Calculated properties

Formula & Space group & Case & Theory & Remark & Result & experiment \\
\hline
Zr2AuAg & Pmma & - & r2SCAN meta-GGA & - & computed energy band gap 0.00 eV & - \\
AgGeSeF & P4/nmm & - & GGA-PBEsol & - & cell volume per atom 17.0 A^3/atom & - \\
Sr4As2ClBr & P-1 & P-1 order & CAM-B3LYP & doubtful: it includes the strain energy of another functional's geometry & energy relative to the ordered P2/m structure -0.323 meV/atom & - \\
CdPb4Se3Te2 & Cm & same cell size and shape as CdHg4Se3Te2 & HSE06 hybrid DFT & - & computed energy band gap 0.85 eV & - \\
Nb6Al2C & I4/mmm & - & GGA-PBEsol & - & E_f -0.24 eV per atom & - \\
C2H6O6 & P21/c & - & DFT-LDA & - & average electron effective mass 3.61 m_e & - \\
LiVSe2 & R3m & under biaxial strain of -0.75% in the (0001) plane & mBJ & - & computed Eg (direct) 0.665 eV & - \\
Al5PAs3Sb & Imm2 & same cell size and shape as Ga5PAs3Sb & optB86b-vdW & doubtful & average electron effective mass 0.36 m_e & - \\
TaW3S4Te4 & Pm & - & r²SCAN+D3(BJ) & - & E_f -0.56 eV per atom & - \\
W2S3Se & Cm & under biaxial strain of -1.2% in the (100) plane & SevenNet-0+D3(BJ) (machine-learned potential) & - & cell volume per atom 17.6 A^3/atom & - \\
CaAlBSnO6 & R3 & - & HSE06 hybrid DFT & doubtful: it includes the strain energy of another functional's geometry & E_f -2.47 eV per atom & - \\
C7H4Br2O & P21/m & - & r²SCAN+D3(BJ) & - & cell parameter a 3.985 Å; lattice constant b 14.76 Å; c 6.049 Å; mass per unit volume 2.468 g cm⁻³; average distance from each atom to its closest neighbor 1.262 Å; conventional unit cell angle β 93.98 deg & - \\
CaTiPb2O6 & F-43m & - & mBJ & - & median of the energy distribution of optical transitions 6.433 eV & - \\
Ti3Ga & I4/mmm & under biaxial strain of +1% in the (001) plane & r2SCAN meta-GGA & - & D(E) averaged from about 0.2 eV below to about 0.2 eV above EF 0.849 states/eV per atom; average Fermi velocity 2.652 10⁵ m/s; strain energy per atom 1.707 meV/atom; average in-plane normal stress (+ tensile, − compressive) 2.071 GPa & - \\
rutile SnO2 & P42/mnm & under biaxial strain of -2.25% in the (100) plane & DFT-LDA & - & directionally averaged hole effective mass (harmonic mean) 1.627 m_e; strain energy per atom 7.904 meV/atom; average in-plane normal stress (+ tensile, − compressive) -4.682 GPa & - \\
LuGaO3 & P63/mmc & - & WC & doubtful: it includes the strain energy of another functional's geometry & structural energy difference relative to the C2/m form -112.8 meV/atom & - \\
Mn4C3O & R-3m & - & MACE-MPA-0 (machine-learned potential) & - & bulk modulus 96 GPa & - \\
BaPbHgO2I2 & Cm & - & DFT-LDA & - & directionally averaged hole effective mass (harmonic mean) 1.240 m_e & - \\
palmierite-type Ba3Nb2O8 & R-3m & under biaxial strain of +1% in the (0001) plane & r2SCAN meta-GGA & - & cell volume per atom 17.6 A^3/atom & unstrained Ba3Nb2O8 (R-3m): volume = 17.29 Å³/atom (diffraction) \\
WO3 & P-421m & +1.5% shear strain between [110] and [001] & HSE06@PBE & - & computed energy band gap 2.80 eV & unstrained WO3 (P21/c): band gap = 2.75 eV \\
La2S2Se & R-3m & - & PET-OMat-S+D3(BJ) (machine-learned potential) & - & elastic stiffness constant C44 39.72 GPa; Poisson's ratio (Voigt–Reuss–Hill average) 0.217 & - \\
Nb5MoSi2 & P-4m2 & - & PET-OMat-S (machine-learned potential) & - & Voigt–Reuss–Hill shear modulus 75.02 GPa; Hill Young's modulus EH 197.4 GPa; elastic stiffness constant C11 278.5 GPa; elastic stiffness constant C12 131.5 GPa; elastic stiffness constant C13 120.3 GPa; elastic stiffness constant C33 305.0 GPa & - \\
Sr2MgI6 & C2/m & - & r²SCAN+D3(BJ) & - & bulk modulus 12 GPa & - \\
Li3CrO3H3 & R3 & same cell size and shape as Li3MoO3H3 & r2SCAN meta-GGA & doubtful & directionally averaged hole effective mass (harmonic mean) 3.927 m_e & - \\